[GGA-PBEsol] Cu2Ru (space group Fm-3m): cell parameter a = 5.651 Å, density = 8.398 g/cm³, avg. NN distance rNN = 2.447 Å
[GGA-PBE] Fe4N (tetrairon nitride) (space group Pm-3m), on the lattice of V4N: calculated electronic band gap = 0.00 eV
[PBE+rVV10L] FeGeNi3Zn3 (space group P4mm): calculated electronic band gap = 0.00 eV
[GGA-PBEsol] As3Sb (space group Pm), at 0.5 GPa: cell parameter a = 4.133 Å, b-axis lattice constant = 3.913 Å, cell parameter along the c axis = 5.716 Å, density = 6.243 g/cm³, avg. NN distance rNN = 2.575 Å, shortest As–X distance (X in the first shell) = 2.515 Å
[GGA-PBEsol] TiNbN2 (space group P4/mmm), -0.8% biaxial strain in the (001) plane: average volume per atom = 9.8 A^3/atom
[r²SCAN] La4Y2O9 (space group C2/m), -0.75% biaxial strain in the (001) plane: d_max from La to its first coordination shell = 2.828 Å, ε⊥ (normal to the (001) plane) = 0.398 %
[rev-vdW-DF2] LaSi2Zn3 (space group P6/mmm), started as P63/mcm (remark: doubtful: it includes the strain energy of another functional's geometry): relative energy vs. the P6/mmm polymorph = 4.42 meV per atom
[EAM (force field)] Fe6NiPd (space group P4/mmm), -1.5% biaxial strain in the (001) plane (remark: doubtful: it relaxed to a cell whose proportions differ from the given one's by over 8%): average volume per atom = 11.9 A^3/atom
[r²SCAN+D3(BJ)] InI3 (indium(III) iodide) (space group P21/c), +1.5% biaxial strain in the (001) plane: d_max from In to its first coordination shell = 2.865 Å, ε⊥ (normal to the (001) plane) = -1.491 %
[MACE-MPA-0 (machine-learned potential)] ZrSi (space group Cmmm), on the lattice of TiSi (remark: without LO-TO splitting): highest phonon wavenumber at q = 0 (without LO–TO splitting) = 463 cm-1
[GGA-PBE] NbRh (space group Pmma) (remark: doubtful: it includes the strain energy of another functional's geometry): heat of formation = -0.40 eV/atom
[r²SCAN] HfSe4Zr (space group P-4m2): calculated lowest direct band-gap energy E_dir = 0.694 eV
[LAK] Nb3MoN4 (space group Pmm2), +1.5% uniaxial strain along [010]: density of states N(E) averaged over approximately EF ± 0.2 eV = 0.262 states/eV per atom
[revPBE] PtS8SnZr2 (space group C2/c) (remark: doubtful): directional harmonic mean hole mass ⟨1/mh*⟩⁻¹ = 0.736 m0
[MACE-MPA-0 (machine-learned potential)] InGaS2, sheet, +0.5% biaxial strain in its plane (remark: without LO-TO splitting): highest phonon wavenumber at q = 0 (without LO–TO splitting) = 297 cm-1
[GGA-PBEsol] As3GaIn3P (space group Pmm2), +0.75% uniaxial strain along [100]: average volume per atom = 26.2 A^3/atom
[r²SCAN] O5Te2Zn (space group Pbcn): shear sound speed (polycrystalline) = 2.377 km s⁻¹, θD from elastic constants = 323.1 K
[LDA] PbZrO3 (lead zirconate) (space group P4mm): calculated lowest direct band-gap energy E_dir = 2.552 eV
[PET-OMat-S (machine-learned potential)] As3Ga2In2Sb (space group R3m): polycrystalline shear modulus in the Voigt-Reuss-Hill approximation = 23.79 GPa, Hill Young's modulus EH = 61.01 GPa, C11 = 79.72 GPa, C12 = 29.20 GPa, C13 = 26.66 GPa, C33 = 96.49 GPa
[LDA] InNbO4 (space group Cmmm), -1% biaxial strain in the (001) plane: directional harmonic mean hole mass ⟨1/mh*⟩⁻¹ = 1.909 m0, ΔE vs. the undeformed cell = 2.546 meV per atom, mean in-plane stress (negative in compression) = -3.358 GPa
[GGA-PBEsol] AsCd2I (space group R3m): average volume per atom = 32.6 A^3/atom
[LDA] MoGeSi (space group I4mm), +2% biaxial strain in the (001) plane, other dimensions held (remark: doubtful): density of states N(E) averaged over approximately EF ± 0.2 eV = 0.131 states/eV per atom
[GGA-PBEsol] O6SnSr2Ta (space group P4/mmm), at 10 GPa: density of states N(E) averaged over approximately EF ± 0.2 eV = 0.233 states/eV per atom
[LDA] Sn3Ge2 (space group P4/mbm): average volume per atom = 22.9 A^3/atom
[GGA-PBE] N3NbTaTi (space group P3m1): density of states N(E) averaged over approximately EF ± 0.2 eV = 0.436 states/eV per atom
[r²SCAN] L11 CuPt (space group R-3m): mean carrier speed at the Fermi energy = 8.071 10⁵ m/s
[RPBE] nitratine (sodium nitrate) (space group R-3c), -3% biaxial strain in the (0001) plane: ΔE vs. the undeformed cell = 4.560 meV per atom, mean in-plane stress (negative in compression) = -1.697 GPa
[MACE-MPA-0+D3(BJ) (machine-learned potential)] wurtzite cadmium selenide (space group P63mc): average volume per atom = 29.0 A^3/atom; vs measured: volume 28.05 Å³/atom (diffraction)
[GGA-PBEsol] 3R-calcium digermanide: density = 4.360 g/cm³, avg. NN distance rNN = 2.716 Å, cell parameter a = 3.955 Å, cell parameter along the c axis = 15.63 Å, minimum nearest-neighbour distance for Ca = 3.068 Å
[GGA-PBEsol] rock-salt strontium sulfide, at 6 GPa: average volume per atom = 24.2 A^3/atom; vs measured: SrS (Fm-3m) at ambient pressure: volume 27.26 Å³/atom (diffraction)
[GW (G₀W₀@PBE)] LaLuO3 (lanthanum lutetium oxide) (space group P3m1), -1.6% biaxial strain in the (0001) plane (remark: doubtful: the result may have an error that comes from the set-up or the analysis): calculated lowest direct band-gap energy E_dir = 4.944 eV; vs measured: unstrained LaLuO3 (perovskite, Pnma): optical gap 5.6 eV
[PBE+U] Co3Fe8MnO16 (space group P-4m2): heat of formation = -1.68 eV/atom